DFT results

Task: estimate the HSE06 result for CaBiGaB2O7 (space group Cmm2).
Answer: high-frequency dielectric constant 3.74, refractive index (RI) 1.94, birefringence 0.077, reflectivity below the band gap 0.102 and electronic dipole polarizability 15.0 Å³ per formula unit

Task: estimate the r2SCAN result for YAgS2 (space group P3m1).
Answer: high-frequency dielectric constant 6.20, lattice contribution to the static dielectric constant 7.17, refractive index (RI) 2.49, birefringence 0.004, reflectivity below the band gap 0.182 and electronic dipole polarizability 14.1 Å³ per formula unit

Q: What does r²SCAN+U and HSE06 give for Mg<sub>2</sub>Ta<sub>2</sub>VO<sub>8</sub> (space group C2/c)?
A: The high-frequency dielectric constant is 4.06, the lattice contribution to the static dielectric constant is 8.62, the refractive index (RI) is 2.01, the birefringence is 0.066, the reflectivity below the band gap is 0.113 and the electronic dipole polarizability is 17.6 Å³ per formula unit.

In the lab, BaBiO3 (C2/m) shows an electronic permittivity of 7 (fit of reflectivity spectra).
Task: estimate the HSE06 result for monoclinic BaBiO<sub>3</sub> (space group C2/m).
Answer: high-frequency dielectric constant 6.97, refractive index (RI) 2.64, birefringence 0.085, reflectivity below the band gap 0.203 and electronic dipole polarizability 13.2 Å³ per formula unit

Q: What does HSE06 give for TeO3 (space group Pnma)?
A: The high-frequency dielectric constant is 4.20, the refractive index (RI) is 2.05, the birefringence is 0.044, the reflectivity below the band gap is 0.118 and the electronic dipole polarizability is 5.81 Å³ per formula unit.

Task: estimate the HSE06 result for SrLa<sub>2</sub>TiN<sub>4</sub> (space group Cmcm).
Answer: high-frequency dielectric constant 6.52, refractive index (RI) 2.55, birefringence 0.103, reflectivity below the band gap 0.191 and electronic dipole polarizability 21.9 Å³ per formula unit

Q: What does HSE06 give for CrAg$_6$SiO$_8$ (space group I4$_1$/amd, no. 141)?
A: The high-frequency dielectric constant is 4.88, the refractive index (RI) is 2.21, the birefringence is 0.052, the reflectivity below the band gap is 0.142 and the electronic dipole polarizability is 29.6 Å³ per formula unit.

Q: What does HSE06 give for LaPdSbO<sub>6</sub> (space group P312)?
A: The high-frequency dielectric constant is 4.56, the refractive index (RI) is 2.14, the birefringence is 0.250, the reflectivity below the band gap is 0.131 and the electronic dipole polarizability is 16.1 Å³ per formula unit.

Task: estimate the HSE06 result for triple perovskite Ba<sub>3</sub>NiNb<sub>2</sub>O<sub>9</sub>.
Answer: high-frequency dielectric constant 4.58, refractive index (RI) 2.14, birefringence 0.022, reflectivity below the band gap 0.132 and electronic dipole polarizability 26.5 Å³ per formula unit

Q: What does r2SCAN give for Cu2MgSiSe4 (space group Pmn21)?
A: The high-frequency dielectric constant is 7.05, the lattice contribution to the static dielectric constant is 1.94, the refractive index (RI) is 2.66, the birefringence is 0.103, the reflectivity below the band gap is 0.205 and the electronic dipole polarizability is 28.0 Å³ per formula unit.

Q: What does r2SCAN give for AgHg<sub>2</sub>AlS<sub>4</sub> (space group I-42m)?
A: The high-frequency dielectric constant is 6.97, the lattice contribution to the static dielectric constant is 8.99, the refractive index (RI) is 2.64, the birefringence is 0.031, the reflectivity below the band gap is 0.203 and the electronic dipole polarizability is 29.9 Å³ per formula unit.

As measured, InF3 (R-3c) has a refractive index of 1.453 (at 589 nm, only one index listed).
Task: estimate the r2SCAN result for InF<sub>3</sub> (space group R-3c).
Answer: high-frequency dielectric constant 2.23, lattice contribution to the static dielectric constant 3.83, refractive index (RI) 1.49, birefringence 0.016, reflectivity below the band gap 0.039 and electronic dipole polarizability 4.09 Å³ per formula unit

In experiments on Gd2GeO5 (P21/c), the refractive index is 1.941.
Task: estimate the r²SCAN and HSE06 result for Gd<sub>2</sub>GeO<sub>5</sub> (space group P2<sub>1</sub>/c).
Answer: high-frequency dielectric constant 3.63, lattice contribution to the static dielectric constant 10.8, refractive index (RI) 1.91, birefringence 0.031, reflectivity below the band gap 0.097 and electronic dipole polarizability 12.2 Å³ per formula unit

Task: estimate the HSE06 result for RbErO<sub>2</sub> (space group R-3m).
Answer: high-frequency dielectric constant 3.32, refractive index (RI) 1.82, birefringence 0.080, reflectivity below the band gap 0.085 and electronic dipole polarizability 6.91 Å³ per formula unit

Q: What does HSE06 give for Nb<sub>2</sub>Te<sub>3</sub>O<sub>11</sub> (space group P2<sub>1</sub>2<sub>1</sub>2)?
A: The high-frequency dielectric constant is 4.22, the refractive index (RI) is 2.05, the birefringence is 0.172, the reflectivity below the band gap is 0.119 and the electronic dipole polarizability is 30.6 Å³ per formula unit.

Task: estimate the HSE06 result for Ca4As2Te (space group Fd-3m).
Answer: high-frequency dielectric constant 5.07, refractive index (RI) 2.25, birefringence 0.000, reflectivity below the band gap 0.148 and electronic dipole polarizability 33.4 Å³ per formula unit

Task: estimate the r²SCAN and HSE06 result for NbBaF6 (space group C2/m, No. 12) (remark: has imaginary modes).
Answer: high-frequency dielectric constant 2.37, refractive index (RI) 1.54, birefringence 0.035, reflectivity below the band gap 0.045, electronic dipole polarizability 9.11 Å³ per formula unit and maximum polar LO phonon wavenumber 633 cm^-1

Task: estimate the HSE06 result for Sr<sub>2</sub>BiIn<sub>3</sub>O<sub>8</sub> (space group R3m).
Answer: high-frequency dielectric constant 3.89, refractive index (RI) 1.97, birefringence 0.055, reflectivity below the band gap 0.107 and electronic dipole polarizability 26.2 Å³ per formula unit

Q: What does r2SCAN give for Ba<sub>2</sub>La<sub>2</sub>ZnW<sub>2</sub>O<sub>12</sub> (space group R-3)?
A: The high-frequency dielectric constant is 4.59, the lattice contribution to the static dielectric constant is 22.1, the refractive index (RI) is 2.14, the birefringence is 0.117, the reflectivity below the band gap is 0.132 and the electronic dipole polarizability is 33.5 Å³ per formula unit.

Q: What does HSE06 give for CsFeBr<sub>4</sub> (space group Pnma)?
A: The high-frequency dielectric constant is 3.16, the refractive index (RI) is 1.78, the birefringence is 0.005, the reflectivity below the band gap is 0.078 and the electronic dipole polarizability is 22.0 Å³ per formula unit.

Q: What does r²SCAN+U and HSE06 give for CoMnCr<sub>2</sub>O<sub>6</sub> (space group R3)?
A: The high-frequency dielectric constant is 6.28, the lattice contribution to the static dielectric constant is 5.99, the refractive index (RI) is 2.51, the birefringence is 0.003, the reflectivity below the band gap is 0.184 and the electronic dipole polarizability is 14.8 Å³ per formula unit.

Q: What does HSE06 give for Ba<sub>3</sub>InRuIrO<sub>9</sub> (space group P6<sub>3</sub>mc)?
A: The high-frequency dielectric constant is 5.57, the refractive index (RI) is 2.36, the birefringence is 0.360, the reflectivity below the band gap is 0.164 and the electronic dipole polarizability is 30.4 Å³ per formula unit.

Task: estimate the r2SCAN result for La<sub>2</sub>Pt<sub>2</sub>O<sub>7</sub> (space group Fd-3m).
Answer: high-frequency dielectric constant 6.94, lattice contribution to the static dielectric constant 9.27, refractive index (RI) 2.63, birefringence 0.000, reflectivity below the band gap 0.202 and electronic dipole polarizability 23.2 Å³ per formula unit

Q: What does HSE06 give for alpha-Bi<sub>2</sub>B<sub>8</sub>O<sub>15</sub>?
A: The high-frequency dielectric constant is 2.84, the refractive index (RI) is 1.69, the birefringence is 0.132, the reflectivity below the band gap is 0.065 and the electronic dipole polarizability is 27.3 Å³ per formula unit.

Task: estimate the HSE06 result for BaLa<sub>3</sub>Ni<sub>2</sub>O<sub>8</sub> (space group Amm2).
Answer: high-frequency dielectric constant 6.15, refractive index (RI) 2.48, birefringence 0.404, reflectivity below the band gap 0.181 and electronic dipole polarizability 28.8 Å³ per formula unit

Task: estimate the HSE06 result for Sr<sub>2</sub>RhSbO<sub>6</sub> (space group P2<sub>1</sub>/c).
Answer: high-frequency dielectric constant 4.88, refractive index (RI) 2.21, birefringence 0.017, reflectivity below the band gap 0.142 and electronic dipole polarizability 16.9 Å³ per formula unit

Measurements on CsClO3 (R3m) find a refractive index of 1.508 (powder, at 589 nm, along c, grain immersion in white light).
Task: estimate the HSE06 result for CsClO<sub>3</sub> (space group R3m).
Answer: high-frequency dielectric constant 2.38, refractive index (RI) 1.54, birefringence 0.100, reflectivity below the band gap 0.046 and electronic dipole polarizability 7.39 Å³ per formula unit

Q: What does HSE06 give for ZrP2S6 (space group Fdd2)?
A: The high-frequency dielectric constant is 4.67, the refractive index (RI) is 2.16, the birefringence is 0.374, the reflectivity below the band gap is 0.135 and the electronic dipole polarizability is 31.3 Å³ per formula unit.

Q: What does HSE06 give for NaSnN (space group P6<sub>3</sub>mc)?
A: The high-frequency dielectric constant is 7.12, the refractive index (RI) is 2.67, the birefringence is 0.584, the reflectivity below the band gap is 0.207 and the electronic dipole polarizability is 8.26 Å³ per formula unit.

Q: What does r²SCAN and HSE06 give for Ca<sub>4</sub>Ru<sub>6</sub>O<sub>19</sub> (space group I23)?
A: The high-frequency dielectric constant is 7.46, the lattice contribution to the static dielectric constant is 17.0, the refractive index (RI) is 2.73, the birefringence is 0.000, the reflectivity below the band gap is 0.215 and the electronic dipole polarizability is 60.9 Å³ per formula unit.

Q: What does HSE06 give for BaSe2O5 (space group P21/c)?
A: The high-frequency dielectric constant is 3.20, the refractive index (RI) is 1.79, the birefringence is 0.038, the reflectivity below the band gap is 0.080 and the electronic dipole polarizability is 13.3 Å³ per formula unit.

Q: What does HSE06 give for InTiF<sub>6</sub> (space group P-1)?
A: The high-frequency dielectric constant is 2.22, the refractive index (RI) is 1.49, the birefringence is 0.018, the reflectivity below the band gap is 0.039 and the electronic dipole polarizability is 7.82 Å³ per formula unit.